Simulation summary

| Formula | Symmetry | Method | Remark | Mean atomic volume [Å3/atom] | measured |
|---|---|---|---|---|---|
| ordered Hf0.5Zr0.5Si0.5Ge0.5 | Pm, No. 6 | PET-MAD-S 1.6 (machine-learned potential) | - | 17.9 | - |
| WP (tungsten phosphide) | P-6m2, No. 187 | PET-OMat-S (machine-learned potential) | - | 14.6 | WP (Pnma): volume 14.39 Å³/atom (diffraction) |
| RbKCu2O4 | Amm2 | MACE-MPA-0+D3(BJ) (machine-learned potential) | doubtful: it relaxed to a cell whose proportions differ from the given one's by over 8% | 18.1 | - |
| LiFeNO4 | P212121 | PBE+U | - | 9.7 | - |